Simulation summary

| Formula | Symmetry | Case | Theory | Remark | Result | observed |
|---|---|---|---|---|---|---|
| Hf1 O6 Si1 Zn2 | #146 | - | SevenNet-l3i5 (machine-learned potential) | without LO-TO splitting | highest optical phonon frequency at Γ 672 cm⁻¹ | - |
| ordered Sn$_{1.5}$Ge$_{0.5}$SiN$_4$ | #6 | pressure: 4 GPa | mBJ+SOC | - | calculated minimum direct band gap 2.509 eV | - |
| 4H-germanium | - | (10$\bar{1}$0) biaxial strain, ε = -3% | PET-MAD-S 1.6 (machine-learned potential) | - | volume 22 Å3/atom | unstrained Ge (Fd-3m): volume 22.63 Å³/atom (diffraction) |
| As1 B3 P2 | #119 | [100] axis strained uniaxially by +1% | GFN1-xTB (tight binding) | - | lowest ω$_{opt}$(Γ) (< 0 if imaginary) 190.9 cm⁻¹ | - |
| tin disulfide | - | ultrathin sheet, isotropic in-plane strain of +4% | DFT-PBEsol | - | conduction-band effective mass 0.40 m₀ | - |
| boron phosphide | #194 | - | r2SCAN+rVV10 | without LO-TO splitting | highest optical phonon frequency at Γ 984 cm⁻¹ | BP (zinc blende, F-43m): highest zone-centre phonon 794 cm⁻¹ (300 K, Raman scattering) |
| Hg1 Mn1 S2 | #8 | in the CdMnS$_2$ lattice | DFT-PBEsol | - | magnetic moment 0.0 μB per atom | - |
| Nb3 O8 W1 | #12 | - | WC | - | density of states within about 0.4 eV of the Fermi energy 0.448 states/eV per atom | - |
| ordered Ba$_{0.5}$Ca$_{0.5}$Mg$_2$Sb$_2$ | #10 | - | DFT-HSE06 | - | calculated minimum direct band gap 1.413 eV | - |
| ordered Mg$_{0.4}$Zn$_{0.6}$S$_{0.8}$Se$_{0.2}$ | #160 | - | DFT-PBE | - | enthalpy of formation -1.0 eV per atom | - |
| Co1 Cu1 Ge2 Mn2 | #187 | - | MACE-MPA-0 (machine-learned potential) | - | G$_{VRH}$ 54.11 GPa; Young's modulus E in the Hill approximation 140.9 GPa; stiffness matrix element C11 237.4 GPa; stiffness matrix element C12 116.5 GPa; stiffness matrix element C13 55.33 GPa; stiffness matrix element C33 171.8 GPa | - |
| Co1 Cu1 | #12 | R$\bar{3}$m atomic arrangement | DFT-PBE | - | density of states within about 0.4 eV of the Fermi energy 0.966 states/eV per atom; spin polarization P close to the Fermi level -64.85 %; largest local spin magnetic moment μ$_{spin}$ 1.634 Bohr magnetons; total-energy difference E − E(ordered Cm) 3.975 meV atom⁻¹ | - |